When unstrained NbAs2 (monoclinic, C2/m) is measured, the highest zone-centre phonon is 300 cm⁻¹ (single crystal, 10 K, polarized Raman scattering). At the PET-OMat-S (machine-learned potential) level, monoclinic NbAs2 [C2/m] (under biaxial strain of +3% in the (100) plane, other dimensions fixed) (remark: without LO-TO splitting) shows a top zone-centre optical mode of 241 cm^-1.
According to PBEsol, trigonal Al6N2P3As [P3m1] has a volume of 17.2 Å³ per atom.
At the LDA level, tetragonal Mo4PdSi5 [P4/mmm] (remark: doubtful: it includes the strain energy of another functional's geometry) shows a formation energy from the elements of -0.24 eV per atom.
At the vdW-DF-C09 level, cubic RbTaF6 [Fm-3m] shows a lowest optical phonon frequency at Γ (imaginary shown as negative) of -62.95 cm^-1.
According to PBEsol, rhombohedral Zr2Ti3Ir [R-3m] has a stiffness matrix element C33 of 256.9 GPa, a stiffness matrix element C44 of 53.61 GPa, a Poisson's ratio (Hill) of 0.327, a polycrystalline P-wave velocity of 5.261 km s⁻¹, a transverse wave speed cT in a polycrystalline solid of 2.669 km s⁻¹ and a Debye temperature from elastic constants of 341.4 K.
At the r2SCAN level, monoclinic Rb2KInI4 [P2/m] shows a volume of 47.2 Å³ per atom.
At the r²SCAN+D3(BJ)+SOC level, hexagonal Zr3Ti3Ge2Si [P-62m] shows a density of states within about 0.2 eV of the Fermi energy of 0.553 states/eV per atom.
At the PBEsol level, tetragonal HfW2VC4 [I4/mmm] shows a volume of 10.3 Å³ per atom.
According to PBEsol, rhombohedral CdHgTe2 [R3m] has a volume of 34.3 Å³ per atom.
According to PBEsol, orthorhombic TiZrW2N4 [Amm2] (remark: doubtful) has a room-temperature resistivity of 32.0 μΩ cm.
According to AM05, InGa2P2Sb [Cm] has a density of states within about 0.4 eV of the Fermi energy of 0.069 states/eV per atom.
According to r²SCAN+D4, monoclinic Rb2TeSOF4 [Cm] has a highest Γ-point phonon frequency of the simulation cell of 814.0 cm^-1 and an excess enthalpy over a mechanical mixture of C2/m Rb2TeO2F4 and C2/m Rb2TeS2F4 of 16.27 meV atom⁻¹.
At the GLLB-SC level, SrCaGe [F-43m] shows an electron effective mass m* of 0.48 m0.
According to r²SCAN+rVV10+SOC, orthorhombic Pb3CdTeS3 [Pmmm] (remark: doubtful: the cell and its end members may not have kept one structure) has an excess enthalpy over a mechanical mixture of Pmmm Pb3CdS4 and Pmmm Pb3CdTe4 of 64.08 meV atom⁻¹.
According to SOGGA11, Sr6Pb2SO [Fm-3m] has a hole effective mass mh* harmonically averaged over directions of 0.089 m0, an isotropic shear modulus μ (Hill approximation) of 24.00 GPa, a Young's modulus (Voigt–Reuss–Hill average) of 56.30 GPa, a highest Γ-point phonon frequency of the simulation cell of 264.3 cm^-1, a Poisson's ratio (Hill) of 0.173 and a polycrystalline P-wave velocity of 3.545 km s⁻¹.
At the HSE06 level, ScAg2GaS4 [I-4] shows a lowest optical phonon frequency at Γ (imaginary shown as negative) of 38.40 cm^-1.
According to PBEsol, cristobalite-type BAsO4 [I-4] (remark: without LO-TO splitting) has a top zone-centre optical mode of 941 cm^-1.
According to PBEsol, CrTiSi2C4 [P3m1] has a stiffness matrix element C13 of 121.7 GPa, a stiffness matrix element C33 of 339.6 GPa, a stiffness matrix element C44 of 21.88 GPa, a largest single-site spin moment (m_max) of 1.429 μB and a Poisson's ratio (Hill) of 0.366.
According to rSCAN, hexagonal Nb4B2SnSb [P-6m2] (remark: doubtful: it includes the strain energy of another functional's geometry) has a formation energy from the elements of -0.50 eV per atom.
According to revM06, orthorhombic GaAlB2P4 [Amm2] has a calculated VBM–CBM gap of 2.68 eV.
At the PBEsol level, orthorhombic LaNiAl2 [Cmcm] shows a volume of 19.2 Å³ per atom.
According to r2SCAN, SrCuSn3 [I4mm] has a room-temperature resistivity of 19.8 μΩ cm.
At the PBE0-1/3 level, tetragonal Hg2SnGeP4 [I-4] shows a volume of 23.5 Å³ per atom.
When TlBiS2 (R-3m) is measured, the band gap is 0.4 eV. At the r²SCANh level, rhombohedral TlBiS2 [R-3m] shows a calculated VBM–CBM gap of 1.09 eV.